Simulation summary

1. ordered Mg0.25Cd0.5Hg0.25Se (I-42m, No. 121), +2.4% (001) biaxial strain: DFT (LDA) volume per atom 27 Å³ per atom
2. ordered BaGa0.5Al0.5 (R3m, No. 160), +4.5% (0001) biaxial strain: DFT (LDA) volume per atom 40 Å³ per atom
3. orthorhombic YInO3: PET-OMat-S+D3(BJ) (machine-learned potential) volume per atom 13 Å³ per atom [lab value: YInO3 (P63cm): volume 13.86 Å³/atom (diffraction)]
4. Pd3In (Pmmn, No. 59): DFT-PBEsol volume per atom 16 Å³ per atom
5. RuCo2Si3 (P4/mmm): DFT-PBEsol volume per atom 11 Å³ per atom
6. Mg2Pb3S5 (R-3m, No. 166), uniaxial strain ε = +2% along [1-100]: PBEsol0 volume per atom 22 Å³ per atom
7. delafossite AgInO2 (R-3m, No. 166), uniaxial strain ε = -1% along [11-20]: PET-OMat-S+D3(BJ) (machine-learned potential) volume per atom 15 Å³ per atom [lab value: unstrained AgInO2 (R-3m): volume 14.63 Å³/atom (diffraction)]
8. IrNi7 (Fm-3m, No. 225): PET-OMat-S (machine-learned potential) volume per atom 11 Å³ per atom
9. ordered AlAs0.5Sb0.5 (P3m1, No. 156), -0.5% (0001) biaxial strain: DFT (r2SCAN) volume per atom 26 Å³ per atom
10. Cs2SrZn2Se2S2 (C2/m, No. 12): optB88-vdW volume per atom 30 Å³ per atom
11. CsVTe3 (C2221, No. 20): TM volume per atom 33 Å³ per atom
12. double perovskite Cs2NaYF6: SevenNet-l3i5 (machine-learned potential) volume per atom 20 Å³ per atom
13. MgTl2SiSe4 (I-42m), +2% biaxial strain in the (001) plane: DFT-PBEsol volume per atom 26 Å³ per atom
14. MgZr3 (I4/mmm, No. 139): r²SCAN+D3(BJ) volume per atom 22 Å³ per atom
15. HfCo2Ag (P4/mmm, No. 123): DFT (r2SCAN) volume per atom 14 Å³ per atom
16. ordered WSe0.75S0.75Te0.5 (P1, No. 1): SevenNet-0+D3(BJ) (machine-learned potential) volume per atom 20 Å³ per atom
17. orthorhombic NaBF4: DFT (r2SCAN) volume per atom 12 Å³ per atom [lab value: volume 12.11 Å³/atom (diffraction)]
18. K5AuI4 (I4/mmm): DFT-PBEsol volume per atom 42 Å³ per atom
19. ordered CdS0.5Se0.5 (Pmc21, No. 26): Stillinger-Weber (force field) volume per atom 26 Å³ per atom
20. MgLa2GeO6 (R-3), +1% uniaxial strain along [11-20]: DFT-PBEsol volume per atom 12 Å³ per atom
21. β-TaNO (P21/c): DFT (r2SCAN) volume per atom 11 Å³ per atom [lab value: volume 10.76 Å³/atom (diffraction)]
22. Ga9NAs8 (P31m, No. 157), +2.4% (10-10) biaxial strain: PET-MAD-S 1.6+D3(BJ) (machine-learned potential) volume per atom 22 Å³ per atom
23. TaNiCoCu3 (R3m, No. 160): EAM (force field) volume per atom 12 Å³ per atom
24. PbSi5C6 (Pmm2, No. 25): WC volume per atom 11 Å³ per atom
25. Ga2AlNP2 (Imm2, No. 44), -2% (001) biaxial strain: N12 volume per atom 16 Å³ per atom
26. delafossite ScCuO2 (R-3m): DFT (r2SCAN) volume per atom 13 Å³ per atom [lab value: volume 12.75 Å³/atom (diffraction)]
27. C2BiO3 (C2/m, No. 12), -2.4% (100) biaxial strain: DFT (LDA) (remark: doubtful: it relaxed to a cell whose proportions differ from the given one's by over 8%) volume per atom 13 Å³ per atom
28. delafossite LaCuO2 (R-3m), +2% uniaxial strain along [11-20]: DFT (LDA) volume per atom 17 Å³ per atom [lab value: unstrained LaCuO2 (R-3m): volume 18.10 Å³/atom (diffraction)]
29. ordered Cd0.25Hg0.75Te (Amm2, No. 38): DFT-PBEsol volume per atom 37 Å³ per atom
30. Sn2Ge3SiN8 (R3m), -1.5% uniaxial strain along [0001]: DFT (r2SCAN) volume per atom 11 Å³ per atom
31. VTa2 (I4/mmm): HISS volume per atom 16 Å³ per atom
32. Na3VO4 (P-43m, No. 215): mBEEF volume per atom 15 Å³ per atom